When HfSi3C4 (space group P-4m2) (on the lattice of TiSi3C4) is calculated with hybrid DFT (HSE06), the calculated band gap is 1.29 eV. When trigonal Li3YAs2 (space group P-3m1) is calculated with MS2, the enthalpy of formation is -1.08 eV per atom. We ran DFT (r2SCAN) on tetragonal Sr4ZnAu (space group P4/mmm) (remark: doubtful) and found that its ρ0 × λ (∥ c) is 15.61 10⁻¹⁶ Ω m². When rhombohedral In2CO (space group R-3m) is calculated with DFT-PBEsol, the D(E) averaged from about 0.2 eV below to about 0.2 eV above EF is 0.128 states/eV per atom. We ran DFT (r2SCAN) on tetragonal CdIn2S4 (space group P-42m) and found that its crystallographic density Dx is 4.282 g/cm³, its average nearest-neighbor distance ⟨dNN⟩ is 2.491 Å, its lattice parameter along the a axis is 5.591 Å, its c is 5.834 Å and its average In-site bond length (4 nearest neighbors) is 2.483 Å. When CdIn2S4 (spinel, Fd-3m) is measured, the density is 4.934 g/cm³ (X-ray density). We ran hybrid DFT (HSE06) on monoclinic LaNiAl (space group C2/m) (remark: doubtful: it includes the strain energy of another functional's geometry) and found that its enthalpy of formation is -0.58 eV per atom. We ran SevenNet-0 (machine-learned potential) on Sr2AlO3H (space group I4mm) and found that its Hill-averaged shear modulus GH is 49.79 GPa, its Young's modulus (Voigt–Reuss–Hill average) is 125.4 GPa, its single-crystal elastic constant C11 is 157.3 GPa, its single-crystal elastic constant C12 is 77.36 GPa, its single-crystal elastic constant C13 is 54.07 GPa and its single-crystal elastic constant C33 is 113.0 GPa. We ran DFT (r2SCAN) on trigonal InAl2N3 (space group P3m1) (+2% [0001] uniaxial strain) and found that its lowest optical-branch frequency at the BZ center (negative for an imaginary mode) is 112.6 cm-1, its lattice thermal conductivity (κxx + κyy + κzz)/3 at 300 K is 79.79 W/(m K), its κL (⊥ c, 300 K) is 97.91 W/(m K), its c-axis component of the lattice thermal conductivity tensor at 300 K is 43.54 W/(m K) and its κl,avg (300 K, no isotope scattering) is 80.26 W/(m K). We ran optB88-vdW on TaWSe2Te2 (space group P-6m2) (remark: without LO-TO splitting) and found that its maximum zone-center phonon frequency (no LO-TO splitting) is 270 cm-1. When rhombohedral InHCl2 (space group R-3m) is calculated with DFT-PBEsol, the enthalpy of formation is -0.64 eV per atom. When monoclinic CsRbNa2TiTe4 (space group P2) is calculated with r2SCAN+D3(BJ)-ATM, the average electronic part of the relative permittivity is 4.253 and the zero-frequency electronic refractive index (directional average) is 2.062. When VRuPdAu (space group Pmmm) is calculated with DFT-PBEsol, the lowest optical-branch frequency at the BZ center (negative for an imaginary mode) is -56.55 cm-1. We ran AM05 on hexagonal Cs6AgAuO2 (space group P-6m2) and found that its enthalpy of formation is -0.78 eV per atom. When SbRh3 (space group Pm-3m) is calculated with DFT (LDA), the D(E) averaged from about 0.2 eV below to about 0.2 eV above EF is 0.620 states/eV per atom and the mean carrier speed at the Fermi energy is 3.171 10⁵ m/s. When GaAl2P2As (space group P3m1) (+2% uniaxial strain along [11-20], other dimensions held) is calculated with PBEsol+D3(BJ), the E_strained − E_unstrained is 3.844 meV per atom and the uniaxial normal stress (compression negative) is 2.973 GPa. When cubic VRh3 (space group Pm-3m) (-1.5% [111] uniaxial strain) is calculated with hybrid DFT (HSE06), the D(E) averaged from about 0.2 eV below to about 0.2 eV above EF is 0.383 states/eV per atom, the mean carrier speed at the Fermi energy is 6.526 10⁵ m/s, the E_strained − E_unstrained is 5.126 meV per atom and the uniaxial normal stress (compression negative) is -8.381 GPa. We ran TM on trigonal Ba2MgH6 (space group P-3m1) and found that its enthalpy of formation is -0.57 eV per atom. We ran r2SCAN+SOC on orthorhombic HfMoGe2 (space group Imm2) and found that its D(E) averaged from about 0.2 eV below to about 0.2 eV above EF is 0.834 states/eV per atom and its mean carrier speed at the Fermi energy is 2.394 10⁵ m/s. We ran DFT (r2SCAN) on AuFeI4 (space group I-4) (on the lattice of AgFeI4) (remark: without LO-TO splitting) and found that its maximum zone-center phonon frequency (no LO-TO splitting) is 223 cm-1. We ran r2SCAN+D3(BJ) on trigonal V2MoS5Te (space group P3m1) and found that its calculated band gap is 0.00 eV. When hexagonal VAl2 (space group P6/mmm) is calculated with DFT-PBEsol, the lowest optical-branch frequency at the BZ center (negative for an imaginary mode) is -37.55 cm-1. We ran EAM (force field) on tetragonal Ta2Co (space group I4/mcm) and found that its average volume per atom is 15.7 Å3/atom. In experiments on Ta2Co (I4/mcm), the volume is 15.49 Å³/atom (diffraction). When tetragonal Nb2Pd (space group I4/mcm) (biaxial ε∥ = -0.8%, (001) plane) is calculated with LDA (VWN), the D(E) averaged from about 0.2 eV below to about 0.2 eV above EF is 1.135 states/eV per atom. We ran DFT (r2SCAN) on Sr2Pb3GeSb3As (space group Cm) and found that its crystallographic density Dx is 6.696 g/cm³, its average nearest-neighbor distance ⟨dNN⟩ is 2.939 Å, its lattice parameter along the a axis is 19.11 Å, its b is 4.446 Å, its c is 7.712 Å and its lattice angle β of the conventional cell is 97.64 deg.